DFT results

| Compound | Symmetry | Case | lab value | Theory | Remark | Result |
|---|---|---|---|---|---|---|
| InAlN<sub>2</sub> | P3m1, No. 156 | under 10 GPa pressure | - | PBEsol | - | atomic volume 12.2 A^3/atom |
| RuCoNi2Si8 | P4mm | -3% biaxial strain in the (100) plane | - | PBEsol | - | mean density of states in a window of roughly ±0.4 eV centred on E<sub>F</sub> 0.286 states/eV per atom; E<sub>strained</sub> − E<sub>unstrained</sub> 24.03 meV/atom; mean in-plane stress σ<sub>∥</sub> (positive = tensile) -9.790 GPa |
| LiHTa<sub>2</sub>O<sub>6</sub> | R3, No. 146 | - | - | PBE | - | unit-cell parameter a 5.126 Å; cell length c 15.25 Å; density 6.689 g/cc; mean nearest-neighbour distance 1.811 Å |
| Y2Ge2Te5 | P3m1 | P3m1 order with 43% unlike pairs | - | optB88-vdW | doubtful: it includes the strain energy of another functional's geometry | total energy minus that of the P-3m1 configuration in which 29% of pairs are unlike 11.65 meV/atom |
| w-BN | P6<sub>3</sub>mc, No. 186 | - | BN (F-43m): volume 5.91 Å³/atom (diffraction) | optB88-vdW | - | atomic volume 6.0 A^3/atom |
| MnFeNi<sub>6</sub> | Cmmm, No. 65 | - | - | PBEsol | - | atomic volume 10.7 A^3/atom |
| RuCuAl<sub>4</sub> | P4/mmm, No. 123 | biaxially strained by +0.75% in the (110) plane | - | PBEsol | - | atomic volume 16.5 A^3/atom |
| Al<sub>2</sub>InN<sub>3</sub> | P-3m1, No. 164 | biaxially strained by -2% in the (0001) plane | - | PBEsol+D3 | - | hole effective mass (harmonic mean over directions) 0.668 m_0 |